{"formula": "cubic Cu5 Sc1", "sg": "F-43m, #216", "xc": "DFT-r2SCAN", "theoretical density [g/cm3]": 7.612, "mean nearest-neighbour distance [Å]": 2.539, "unit-cell edge length a [Å]": 6.815, "mean Sc-site bond distance (CN = 16) [Å]": 2.858}
{"formula": "hexagonal C2 Mo1 Si1 Ti2", "sg": "P6_3mc, #186", "xc": "DFT-PBEsol", "volume per atom [Å^3/atom]": 11.6}
{"formula": "tetragonal Ge3 Pt1 Sr1", "sg": "I4mm, #107", "xc": "PET-MAD-S 1.6 (machine-learned potential)", "remark": "without LO-TO splitting", "highest phonon wavenumber at q = 0 (without LO–TO splitting) [1/cm]": 216}
{"formula": "orthorhombic C1 Ge3 Pb2 Sn2", "sg": "Pmm2, #25", "xc": "DFT-HSE06", "calculated band gap [eV]": 0.00}
{"formula": "monoclinic Ge1 O2", "sg": "P2_1/c, #14", "xc": "DD-r2SCANH", "calculated band gap [eV]": 7.84, "experimental value": "Ge1 O2 (rutile, P42/mnm): band gap 4.6 eV (single crystal, spectroscopic ellipsometry)"}
{"formula": "orthorhombic As2 Hg1 Sr2", "sg": "Cmc2_1, #36", "xc": "DFT-PBEsol", "volume per atom [Å^3/atom]": 27.9}
{"formula": "trigonal Ba1 Mg1 Pd2 Zn2", "sg": "P-3m1, #164", "case": "biaxially strained by -0.5% in the (11-20) plane", "xc": "DFT-PBEsol", "min. optical phonon freq. at Γ (imag. as negative) [1/cm]": 61.49}
{"formula": "ScAlO3 perovskite", "sg": "Pnma, #62", "xc": "DFT-PBEsol", "calculated band gap [eV]": 4.67}
{"formula": "rhombohedral Al3 In1 N8 Sc4", "sg": "R3m, #160", "xc": "DFT-PBEsol", "Debye temperature from elastic constants [K]": 848.3}
{"formula": "Y2NiZn", "sg": "P4/mmm", "xc": "DFT-PBEsol", "remark": "doubtful", "mean Fermi speed [10⁵ m/s]": 4.168}
{"formula": "monoclinic As2 Na1 O7 Y1", "sg": "C2, #5", "case": "+1% strain applied along the [100] axis", "xc": "DSH", "calculated band gap [eV]": 8.10}
{"formula": "cubic H6 K2 Si1", "sg": "Fm-3m, #225", "xc": "DFT-PBEsol", "calculated band gap [eV]": 1.81}
{"formula": "tetragonal F5 K2 Sc1", "sg": "P4/mmm, #123", "xc": "PET-MAD-S 1.6 (machine-learned potential)", "incompressibility [GPa]": 26}
{"formula": "YIrP2", "sg": "I-4m2", "xc": "DFT (LDA)", "calculated band gap [eV]": 0.00}
{"formula": "zincblende BN", "case": "-1% strain applied along the [001] axis", "xc": "DFT-HSE06", "calculated band gap [eV]": 5.73, "experimental value": "unstrained BN (cubic (zincblende), F-43m): band gap 6.0 eV (indirect)"}
{"formula": "rhombohedral ordered InSe0.75S0.25", "sg": "R3m, #160", "case": "biaxially strained by -1% in the (0001) plane", "xc": "HSE06+D3(BJ)", "calculated band gap [eV]": 1.44}
{"formula": "tetragonal Al1 Ge1 Ta1", "sg": "P4/nmm, #129", "xc": "PET-OMAD-S (machine-learned potential)", "remark": "without LO-TO splitting", "highest phonon wavenumber at q = 0 (without LO–TO splitting) [1/cm]": 364}
{"formula": "W2RhNi", "sg": "Pmm2", "xc": "DFT-PBEsol", "ΔEf [eV per atom]": -0.08}
{"formula": "Mn2AlB2 MAB phase", "sg": "Cmmm", "case": "+1% uniaxial strain along [100]", "xc": "DFT-r2SCAN", "volume per atom [Å^3/atom]": 8.9, "experimental value": "unstrained Mn2AlB2 (Cmmm): volume 9.35 Å³/atom (diffraction)"}
{"formula": "Cd3S2Se", "sg": "Immm", "xc": "r2SCAN-L", "ΔEf [eV per atom]": -0.68}
{"formula": "monoclinic Ga1 Mn1 O8 P2", "sg": "C2, #5", "xc": "PBEsol+SOC", "net spin moment [μ_B/atom]": 0.33}
{"formula": "tetragonal Bi1 Ca2 Hg1 N1", "sg": "P4/mmm, #123", "xc": "DFT-PBEsol", "min. optical phonon freq. at Γ (imag. as negative) [1/cm]": 41.94}
{"formula": "hexagonal Fe3 Ga1 Zn2", "sg": "P6/mmm, #191", "xc": "DFT-r2SCAN", "remark": "not the ground state", "net spin moment [μ_B/atom]": 0.00}
{"formula": "AgHg2Ga", "sg": "R3m", "xc": "optB88-vdW", "remark": "doubtful: it includes the strain energy of another functional's geometry", "ΔEf [eV per atom]": 0.10}